Q: What does DFT-PBEsol give for monoclinic ordered Sc0.4Ga0.4Al0.2N (space group C2/m, No. 12)?
A: The electron band mass is 0.47 m_0.

Q: What does DFT-PBE give for orthorhombic ordered Mg0.5Cd0.5SnO2 (space group Amm2, No. 38)?
A: The unit-cell parameter a is 3.257 Å, the unit-cell edge length b is 9.050 Å, the unit cell dimension c is 8.534 Å, the mass per unit volume is 5.786 g/cc and the average nearest-neighbor distance is 2.137 Å.

Task: estimate the PET-OMat-S (machine-learned potential) result for alpha-GeTe (space group R3m, No. 160).
Answer: average volume per atom 28 Å³/atom
Experiment gives GeTe (Fm-3m) a volume of 27.16 Å³/atom (diffraction).

Q: What does PET-OMat-S (machine-learned potential) give for monoclinic PtAgCu3 (space group Cm, No. 8) (under +2.25% shear between [010] and [001])?
A: The strain energy is 1.179 meV atom⁻¹ and the shearing stress is 1.205 GPa.

Task: estimate the DFT-HSE06 result for rhombohedral LiMnF3 (space group R-3, No. 148) (remark: not the ground state).
Answer: calculated band-gap energy 5.2 eV

Task: estimate the DFT-PBE result for trigonal PbCdS2 (space group P3m1, No. 156).
Answer: average volume per atom 31 Å³/atom

Task: estimate the MEAM (force field) result for monoclinic Co4Cu (space group Cm, No. 8) (-1% [100] uniaxial strain).
Answer: average volume per atom 11 Å³/atom

Q: What does PET-OMat-S (machine-learned potential) give for orthorhombic LaZrCoAu (space group Amm2, No. 38) (remark: without LO-TO splitting)?
A: The ω_max(Γ) is 173 cm-1.

Task: estimate the DFT-HSE06 result for a sheet of GeBi2Te4 (remark: doubtful).
Answer: ionization potential (IP) 4.8 eV

Task: estimate the DFT-PBE result for hexagonal ordered W0.125Mo0.875N (space group P-6m2, No. 187) ((0001)-plane biaxial strain: +0.8%).
Answer: average volume per atom 10 Å³/atom

Task: estimate the DFT-PBE result for tetragonal Ba2InTaO6 (space group P4/mmm, No. 123).
Answer: average volume per atom 15 Å³/atom

Task: estimate the PBEsol+D3(BJ) result for orthorhombic Al3PAs2 (space group Imm2, No. 44).
Answer: polycrystalline longitudinal sound velocity 6.348 km s⁻¹, S-wave velocity of the polycrystalline material 3.520 km s⁻¹ and Debye temperature (elastic) 417.8 K